## LiRbTe2Zn (I-4m2)
PBEsol results
elastic constant C33: 35.75 GPa
elastic constant C44: 11.05 GPa
Voigt-Reuss-Hill Poisson ratio ν_VRH: 0.257
vL (polycrystal): 2.931 km/s
aggregate shear-wave velocity VS: 1.676 km/s
elastic Debye temperature θD: 181.0 K

## Au4Cd3Nb (P4/mmm)
PBEsol results
elastic constant C33: 156.2 GPa
elastic constant C44: 51.27 GPa
Voigt-Reuss-Hill Poisson ratio ν_VRH: 0.392
vL (polycrystal): 3.514 km/s
aggregate shear-wave velocity VS: 1.483 km/s
elastic Debye temperature θD: 191.0 K

## Hf4MnPd3 (P4/mmm)
HSE06 results
elastic constant C33: 248.6 GPa
elastic constant C44: 50.05 GPa
Voigt-Reuss-Hill Poisson ratio ν_VRH: 0.360
vL (polycrystal): 4.181 km/s
aggregate shear-wave velocity VS: 1.954 km/s
elastic Debye temperature θD: 251.8 K

## O5PV (P4/nmm), initial symmetry P4/n
HSE06 results
remark: doubtful: it relaxed to a cell whose proportions differ from the given one's by over 8%
elastic constant C33: 9.77 GPa
elastic constant C44: 6.50 GPa
ΔE relative to P4/nmm: -0.02 meV per atom
Voigt-Reuss-Hill Poisson ratio ν_VRH: 0.249
vL (polycrystal): 5.267 km/s
aggregate shear-wave velocity VS: 3.043 km/s

## Cd2OSe (P-4m2)
HISS results
elastic constant C33: 71.25 GPa
elastic constant C44: 20.49 GPa
Voigt-Reuss-Hill Poisson ratio ν_VRH: 0.385
vL (polycrystal): 4.007 km/s
aggregate shear-wave velocity VS: 1.731 km/s
elastic Debye temperature θD: 210.9 K

## BeHg3Te4 (I-42m)
r²SCAN results
elastic constant C33: 58.70 GPa
elastic constant C44: 24.78 GPa
Voigt-Reuss-Hill Poisson ratio ν_VRH: 0.319
vL (polycrystal): 3.055 km/s
aggregate shear-wave velocity VS: 1.574 km/s
elastic Debye temperature θD: 165.9 K

## Ag5Pt2 (I4/mmm)
PBEsol results
elastic constant C33: 184.8 GPa
elastic constant C44: 61.91 GPa
Voigt-Reuss-Hill Poisson ratio ν_VRH: 0.361
vL (polycrystal): 3.975 km/s
aggregate shear-wave velocity VS: 1.856 km/s
elastic Debye temperature θD: 246.5 K

## Fe2NbZr3 (P4/mmm), with the lattice vectors of Ti3NbFe2
PBEsol results
elastic constant C33: 315.4 GPa
elastic constant C44: 85.00 GPa
Voigt-Reuss-Hill Poisson ratio ν_VRH: 0.394
vL (polycrystal): 6.353 km/s
aggregate shear-wave velocity VS: 2.656 km/s
elastic Debye temperature θD: 371.6 K

## AgBi4Cu2 (R-3m)
PBEsol results
elastic constant C33: 82.92 GPa
elastic constant C44: 24.24 GPa
Voigt-Reuss-Hill Poisson ratio ν_VRH: 0.410
vL (polycrystal): 2.944 km/s
aggregate shear-wave velocity VS: 1.152 km/s
elastic Debye temperature θD: 134.9 K

## V7Zn (I4/mmm)
PBEsol results
elastic constant C33: 251.6 GPa
elastic constant C44: 27.87 GPa
Voigt-Reuss-Hill Poisson ratio ν_VRH: 0.396
vL (polycrystal): 5.994 km/s
aggregate shear-wave velocity VS: 2.489 km/s
elastic Debye temperature θD: 356.2 K

## Cu4TiYZr6 (I4mm)
PBEsol results
elastic constant C33: 144.9 GPa
elastic constant C44: 54.79 GPa
Voigt-Reuss-Hill Poisson ratio ν_VRH: 0.317
vL (polycrystal): 4.909 km/s
aggregate shear-wave velocity VS: 2.540 km/s
elastic Debye temperature θD: 318.8 K

## HfInPd2 (P4/mmm)
r²SCAN results
elastic constant C33: 186.0 GPa
elastic constant C44: 55.76 GPa
Voigt-Reuss-Hill Poisson ratio ν_VRH: 0.398
vL (polycrystal): 4.069 km/s
aggregate shear-wave velocity VS: 1.674 km/s
elastic Debye temperature θD: 216.7 K
experimental value: HfInPd2 (Heusler, Fm-3m): Debye temperature 243 K (ceramic, calorimetric, specific heat)

## HfPd9Sn2 (P4/mmm)
r²SCAN results
elastic constant C33: 243.6 GPa
elastic constant C44: 83.85 GPa
Voigt-Reuss-Hill Poisson ratio ν_VRH: 0.320
vL (polycrystal): 4.744 km/s
aggregate shear-wave velocity VS: 2.441 km/s
elastic Debye temperature θD: 323.3 K

## ordered Ge1.5Si1.5N4 (P-6)
GAM results
elastic constant C33: 463.0 GPa
elastic constant C44: 92.26 GPa
Voigt-Reuss-Hill Poisson ratio ν_VRH: 0.269
theoretical Vickers hardness (Hv, empirical model): 16.31 GPa
vL (polycrystal): 8.919 km/s
aggregate shear-wave velocity VS: 5.017 km/s

## La3Te4 (R-3m)
rVV10 results
elastic constant C33: 40.55 GPa
elastic constant C44: 9.61 GPa
Voigt-Reuss-Hill Poisson ratio ν_VRH: 0.322

## Hf2OZr2 (P4/mmm)
LDA results
elastic constant C33: 238.3 GPa
elastic constant C44: 88.55 GPa
Voigt-Reuss-Hill Poisson ratio ν_VRH: 0.286
vL (polycrystal): 4.932 km/s
aggregate shear-wave velocity VS: 2.699 km/s
elastic Debye temperature θD: 345.6 K

## Ru3Ta8Zn (P4/mmm)
r²SCAN results
elastic constant C33: 312.7 GPa
elastic constant C44: 101.9 GPa
Voigt-Reuss-Hill Poisson ratio ν_VRH: 0.397

## Ge4HfNi2Ti (P4mm)
HSE06 results
elastic constant C33: 197.1 GPa
elastic constant C44: 87.21 GPa
Voigt-Reuss-Hill Poisson ratio ν_VRH: 0.278
vL (polycrystal): 5.076 km/s
aggregate shear-wave velocity VS: 2.813 km/s
elastic Debye temperature θD: 377.3 K

## Ba2SrAlO (P4/mmm), on the lattice of Ba2SrInO
LDA results
elastic constant C33: 73.57 GPa
elastic constant C44: 27.36 GPa
Voigt-Reuss-Hill Poisson ratio ν_VRH: 0.253
vL (polycrystal): 3.990 km/s
aggregate shear-wave velocity VS: 2.294 km/s
elastic Debye temperature θD: 246.5 K

## Na3NO3Se (R3c), on the lattice of Ag3NO3Se
PBEsol results
elastic constant C33: 81.52 GPa
elastic constant C44: 26.52 GPa
Voigt-Reuss-Hill Poisson ratio ν_VRH: 0.318
vL (polycrystal): 4.239 km/s
aggregate shear-wave velocity VS: 2.190 km/s
elastic Debye temperature θD: 298.2 K

## Al5LaPd (P4/mmm)
PBEsol results
elastic constant C33: 182.5 GPa
elastic constant C44: 51.03 GPa
Voigt-Reuss-Hill Poisson ratio ν_VRH: 0.230
vL (polycrystal): 5.867 km/s
aggregate shear-wave velocity VS: 3.472 km/s
elastic Debye temperature θD: 427.4 K

## Cu3Na2P2Rb (R-3m)
r²SCAN results
elastic constant C33: 46.46 GPa
elastic constant C44: 32.16 GPa
Voigt-Reuss-Hill Poisson ratio ν_VRH: 0.242
vL (polycrystal): 4.067 km/s
aggregate shear-wave velocity VS: 2.374 km/s
elastic Debye temperature θD: 287.0 K

## AgAuNi6Zn4 (I4/mmm)
PBEsol results
elastic constant C33: 190.3 GPa
elastic constant C44: 116.1 GPa
Voigt-Reuss-Hill Poisson ratio ν_VRH: 0.351
vL (polycrystal): 4.923 km/s
aggregate shear-wave velocity VS: 2.361 km/s
elastic Debye temperature θD: 343.9 K

## AgAl6CoCu2 (P3m1)
r²SCAN results
elastic constant C33: 284.1 GPa
elastic constant C44: 76.85 GPa
Voigt-Reuss-Hill Poisson ratio ν_VRH: 0.229
vL (polycrystal): 6.719 km/s
aggregate shear-wave velocity VS: 3.982 km/s
elastic Debye temperature θD: 534.0 K